When ordered AlP0.4As0.2Sb0.4(11-20) surface in R3m (t_film = 8.2 Å) is calculated with PBEsol, the computed smallest valence-to-conduction band gap at the same k-point is 1.037 eV.

We ran HSE06 on the (010) surface of KAuSe in Cmcm (12.2 Å film) and found that its computed smallest valence-to-conduction band gap at the same k-point is 2.797 eV.

We ran HISS+SOC on Li3TaO4 in C2/m and found that its computed smallest valence-to-conduction band gap at the same k-point is 5.199 eV. In experiments on Li3TaO4 (alloy, Fm-3m), the smallest direct gap is 4.95 eV (diffuse reflectance).

When CdHg2S3(010) surface in Cc (t_film = 18.6 Å) is calculated with HSE06, the computed smallest valence-to-conduction band gap at the same k-point is 1.322 eV.